First-principles data

Pb₃Ge₅ (Pmm2) by DFT-LDA => density of electronic states g(E) within roughly 0.2 eV on either side of the Fermi level 0.170 states/eV per atom, isotropic shear modulus μ (Hill approximation) 25.81 GPa, E_VRH 66.27 GPa, νH 0.284, longitudinal wave velocity of the polycrystalline aggregate 3.375 km s⁻¹, polycrystalline shear wave velocity 1.855 km s⁻¹
Mn₂FeSi (F4̄3m), fixed Mn₂FeGe cell by DFT (r2SCAN) => density of electronic states g(E) within roughly 0.2 eV on either side of the Fermi level 0.605 states/eV per atom, average Fermi velocity 3.425 10⁵ m/s, spin polarization near EF 1.85 %, highest spin moment of any atom 3.407 Bohr magnetons
La₆LuScO₂ (Fm3̄m), ε_biax = +0.5% in the (001) plane by r2SCAN+D3(BJ) => density of electronic states g(E) within roughly 0.2 eV on either side of the Fermi level 0.820 states/eV per atom, strain energy 0.396 meV/atom, half-trace of the in-plane stress tensor (compression negative) 0.491 GPa
CaZn (Pm3̄m) by r2SCAN+rVV10 => density of electronic states g(E) within roughly 0.2 eV on either side of the Fermi level 0.613 states/eV per atom, average Fermi velocity 7.018 10⁵ m/s, Drude ħω_p (rms average over x, y and z) 6.352 eV, orientation-averaged ρλ product 10.06 10⁻¹⁶ Ω m²
CoPtCu (P4/nmm) by DFT (r2SCAN) => density of electronic states g(E) within roughly 0.2 eV on either side of the Fermi level 0.568 states/eV per atom, spin polarization near EF -45.80 %, highest spin moment of any atom 2.089 Bohr magnetons
CaYAgGa (F4̄3m) by hybrid DFT (HSE06) => density of electronic states g(E) within roughly 0.2 eV on either side of the Fermi level 0.427 states/eV per atom, average Fermi velocity 6.562 10⁵ m/s
Au₃Si (P6₃/mmc) by DFT-LDA => density of electronic states g(E) within roughly 0.2 eV on either side of the Fermi level 0.284 states/eV per atom
Mo₃Ru (P4/mmm) by DFT-LDA => density of electronic states g(E) within roughly 0.2 eV on either side of the Fermi level 1.140 states/eV per atom, average Fermi velocity 3.613 10⁵ m/s
Ca₂Rh₃Sb (R3̄m) by r2SCAN+D3(BJ) => density of electronic states g(E) within roughly 0.2 eV on either side of the Fermi level 0.519 states/eV per atom
Pd₅Cu (P6̄2m) by mBEEF (remark: doubtful) => density of electronic states g(E) within roughly 0.2 eV on either side of the Fermi level 1.811 states/eV per atom
L12 TiIr₃, at p = 10 GPa by hybrid DFT (HSE06) => density of electronic states g(E) within roughly 0.2 eV on either side of the Fermi level 0.469 states/eV per atom, average Fermi velocity 5.951 10⁵ m/s
Ca₃Mn₂O₅ (Immm) by rVV10 => density of electronic states g(E) within roughly 0.2 eV on either side of the Fermi level 0.162 states/eV per atom, spin polarization near EF -37.32 %, highest spin moment of any atom 2.980 Bohr magnetons
Mg2ScPd2 (C2/m), +0.8% uniaxial strain along [001] by hybrid DFT (HSE06) (remark: doubtful: the k-mesh, or the interpolation on it, may be too coarse) => density of electronic states g(E) within roughly 0.2 eV on either side of the Fermi level 0.331 states/eV per atom
Nb2Ru (I4/mcm) by OFR2 => density of electronic states g(E) within roughly 0.2 eV on either side of the Fermi level 1.047 states/eV per atom
Mn₂AlB₂ MAB phase, uniaxial strain ∥ [100]: +2%, transverse dimensions constant by hybrid DFT (HSE06) => density of electronic states g(E) within roughly 0.2 eV on either side of the Fermi level 0.105 states/eV per atom, spin polarization near EF 91.55 %, highest spin moment of any atom 0.631 Bohr magnetons, strain energy 5.611 meV/atom, longitudinal stress in uniaxial tension (+) or compression (−) 9.984 GPa [observed: unstrained Mn2AlB2 (Cmmm): ordered moment = 0.71 μB (for Mn, 1.6 K, neutron powder diffraction)]
TaO (R-3m) by WC => density of electronic states g(E) within roughly 0.2 eV on either side of the Fermi level 0.427 states/eV per atom, average Fermi velocity 7.768 10⁵ m/s
RuPt (P-3m1), on the lattice of RuNi by MS-B86bl => density of electronic states g(E) within roughly 0.2 eV on either side of the Fermi level 1.055 states/eV per atom, average Fermi velocity 4.228 10⁵ m/s
CaCuO2 (P4/mmm), +2% uniaxial strain along [100], other dimensions held by PBEsol+D3(BJ) => density of electronic states g(E) within roughly 0.2 eV on either side of the Fermi level 0.182 states/eV per atom, average Fermi velocity 6.538 10⁵ m/s
Si₄C₃Ge (Pmm2), at p = 6 GPa by DFT (PBEsol) => density of electronic states g(E) within roughly 0.2 eV on either side of the Fermi level 0.100 states/eV per atom
B33 NiTi (Cmcm), -1% biaxial strain in the (001) plane by WC => density of electronic states g(E) within roughly 0.2 eV on either side of the Fermi level 0.696 states/eV per atom, average Fermi velocity 2.099 10⁵ m/s
ordered Hf₁.₅Zr₀.₅CN (P4mm), fixed Hf₃TiC₂N₂ cell by SCAN => density of electronic states g(E) within roughly 0.2 eV on either side of the Fermi level 0.179 states/eV per atom
TiNbSiGe (Pmm2) by DFT (r2SCAN) => density of electronic states g(E) within roughly 0.2 eV on either side of the Fermi level 0.552 states/eV per atom, average Fermi velocity 4.911 10⁵ m/s, Drude ħω_p (rms average over x, y and z) 5.502 eV, orientation-averaged ρλ product 10.34 10⁻¹⁶ Ω m²
ordered Ta₁.₅Nb₂.₅Pt (Amm2) by SCAN+rVV10 => density of electronic states g(E) within roughly 0.2 eV on either side of the Fermi level 0.994 states/eV per atom
LaRu2Ge2 (I4/mmm), on the lattice of LaCo2Ge2 by DFT-LDA => density of electronic states g(E) within roughly 0.2 eV on either side of the Fermi level 0.573 states/eV per atom
GeSe2 (I41/amd) by DFT (PBEsol) => density of electronic states g(E) within roughly 0.2 eV on either side of the Fermi level 0.303 states/eV per atom
YAu (P63/mmc) by DFT (PBEsol) => density of electronic states g(E) within roughly 0.2 eV on either side of the Fermi level 0.627 states/eV per atom
PdPt (R3̄m) by vdW-DF3-opt2 => density of electronic states g(E) within roughly 0.2 eV on either side of the Fermi level 1.971 states/eV per atom, average Fermi velocity 3.283 10⁵ m/s
Co₃PtN (Pm3̄m), ε_biax = +2% in the (001) plane by DFT (PBEsol) => density of electronic states g(E) within roughly 0.2 eV on either side of the Fermi level 1.049 states/eV per atom, spin polarization near EF -67.32 %, highest spin moment of any atom 1.542 Bohr magnetons, strain energy 12.46 meV/atom, half-trace of the in-plane stress tensor (compression negative) 9.017 GPa
Sc₃CoIn₂ (P4/mmm) by BLYP => density of electronic states g(E) within roughly 0.2 eV on either side of the Fermi level 0.723 states/eV per atom
Sc2CoPd (P4/mmm) by optB88-vdW => density of electronic states g(E) within roughly 0.2 eV on either side of the Fermi level 0.564 states/eV per atom, average Fermi velocity 5.037 10⁵ m/s, spin polarization near EF 7.56 %, highest spin moment of any atom 0.698 Bohr magnetons
InP (P6₃/mmc), at p = 2 GPa by mBEEF => density of electronic states g(E) within roughly 0.2 eV on either side of the Fermi level 0.291 states/eV per atom, average Fermi velocity 5.918 10⁵ m/s
Hf₂TiCN₂ (Imm2) by DFT (PBEsol) => density of electronic states g(E) within roughly 0.2 eV on either side of the Fermi level 0.313 states/eV per atom, isotropic shear modulus μ (Hill approximation) 185.3 GPa, E_VRH 452.1 GPa, Drude ħω_p (rms average over x, y and z) 6.320 eV, orientation-averaged ρλ product 9.296 10⁻¹⁶ Ω m², νH 0.220